Simulation summary

## NiGeO$_{3}$ (R32, #155)
r2SCAN meta-GGA results
volume: 9.5 Å³ per atom

## Nb2V3Fe (R-3m), -0.8% biaxial strain in the (0001) plane
r2SCAN meta-GGA results
volume: 14.4 Å³ per atom

## SiCl3 (R-3), at 0.5 GPa
PET-OMat-S+D3(BJ) (machine-learned potential) results
volume: 27.7 Å³ per atom

## Mg3Al2S6 (R3)
rSCAN results
volume: 22.9 Å³ per atom

## SnSiN$_{2}$ (Ima2, #46), at 20 gigapascals
r2SCAN meta-GGA results
volume: 11.3 Å³ per atom

## lakargiite (CaZrO$_{3}$), biaxially strained by +1.6% in the (010) plane
SevenNet-l3i5+D3(BJ) (machine-learned potential) results
volume: 13.3 Å³ per atom
measured: unstrained CaZrO3 (Pnma): volume = 12.87 Å³/atom (diffraction)

## LaPt$_{2}$Si$_{2}$ (I4/mmm, #139)
MACE-MPA-0 (machine-learned potential) results
volume: 18.4 Å³ per atom

## In2SeS (P21/m)
rev-vdW-DF2 results
volume: 28.5 Å³ per atom

## La$_{2}$NiCu (Amm2, #38)
r2SCAN meta-GGA results
volume: 24.1 Å³ per atom

## Cs$_{2}$NiRhS$_{4}$ (P2/c, #13)
HSE12 results
volume: 22.2 Å³ per atom

## CsKH$_{2}$I$_{4}$ (I422, #97)
PET-MAD-S 1.6 (machine-learned potential) results
volume: 38.9 Å³ per atom

## SrZrO$_{3}$ (Cmcm, #63), at 2.5 gigapascals
PET-MAD-S 1.6 (machine-learned potential) results
volume: 13.7 Å³ per atom
measured: SrZrO3 (Pnma) at ambient pressure: volume = 13.79 Å³/atom (diffraction)

## Fe$_{8}$Pt (I4/mmm, #139), NSP calculation
DFT (PBEsol) results
volume: 10.5 Å³ per atom

## CdP2 (Pna21), at 3 GPa
HSE06 hybrid DFT results
volume: 22.4 Å³ per atom
measured: CdP2 (Pna21) at ambient pressure: volume = 23.07 Å³/atom (diffraction)

## Y$_{2}$ZnSnO$_{6}$ (C2/m, #12), at 2.5 gigapascals
PET-OMat-S (machine-learned potential) results
volume: 12.7 Å³ per atom

## C8H12S4 (P-1), at 1.5 GPa
rVV10 results
volume: 9.9 Å³ per atom